First-principles data

Within PBE+U, Mn3CoF8 (P-4) is found to have a maximum local spin moment of 4.700 μ_B.
Within PBE+U, a sheet of CuF2 is found to have a maximum local spin moment of 0.827 μ_B.
Within LDA, LaCo5 (Cccm) ([010] axis strained uniaxially by -3.6%) is found to have a maximum local spin moment of 1.218 μ_B, a strain energy Es of 5.650 meV/atom and an axial stress under uniaxial loading (tensile positive) of -3.927 GPa. As measured, unstrained LaCo5 (P6/mmm) has an ordered moment of 1.76 μB (for Co, 293 K, time-of-flight neutron powder diffraction).
Within PBEsol+U, NaFeO2 (C2/m) ((001)-plane biaxial strain: -2%) is found to have a maximum local spin moment of 4.124 μ_B. In the lab, unstrained NaFeO2 (β, Pna21) shows an ordered moment of 4.2 μB (for Fe, 290 K).
Within GGA-PBEsol, tolbachite (CuCl2) (strained +1.5% in shear between [100] and [010]) is found to have a maximum local spin moment of 0.479 μ_B. When unstrained CuCl2 (monoclinic layered, C2/m) is measured, the ordered moment is 0.5 μB (for Cu, 2 K, neutron powder diffraction).
Within PBE+D3(BJ), Mo3ReS8 (P-6m2) (+1.5% biaxial strain in the (0001) plane) is found to have a maximum local spin moment of 0.341 μ_B, a strain energy Es of 4.261 meV/atom and a mean biaxial stress (tension positive) of 2.890 GPa.
Within GGA-PBE, EuFe2PAs (I4mm) ([100] axis strained uniaxially by -1.6%) is found to have a maximum local spin moment of 6.495 μ_B, a strain energy Es of 2.122 meV/atom and an axial stress under uniaxial loading (tensile positive) of -2.656 GPa.
TiHf2NbO8 (Cmm2) (strained +4.5% in shear between [001] and [100]) was studied in LDA, where its maximum local spin moment equals 0.367 μ_B, its strain energy Es equals 7.285 meV/atom and its shear stress equals 4.509 GPa.
cubic CaVO3 (Pm-3m) (at 12 GPa) was studied in r²SCAN (remark: doubtful), where its maximum local spin moment equals 0.593 μ_B.
Within PBE+U, Eu2Zn2As3 (C2/m) is found to have a maximum local spin moment of 6.730 μ_B.
Within r²SCAN, PbFe2ZrO6 (R3) is found to have a maximum local spin moment of 3.990 μ_B.
Within GGA-PBEsol, Na2NiCl4 (I41/amd) is found to have a maximum local spin moment of 1.427 μ_B.
Within PBE+U, FeZrO3 (R-3) is found to have a maximum local spin moment of 3.750 μ_B.
CuFePt2F12 (P-1) ([100] axis strained uniaxially by -2.25%) was studied in GGA-PBEsol, where its maximum local spin moment equals 3.883 μ_B, its strain energy Es equals 0.897 meV/atom and its axial stress under uniaxial loading (tensile positive) equals -0.761 GPa.
Within PW91, a free-standing 2D crystal of CrCl3 (in the CrBr3 lattice) is found to have a maximum local spin moment of 2.770 μ_B.
Sc6Co2In (Immm) was studied in GGA-PBE, where its maximum local spin moment equals 0.000 μ_B.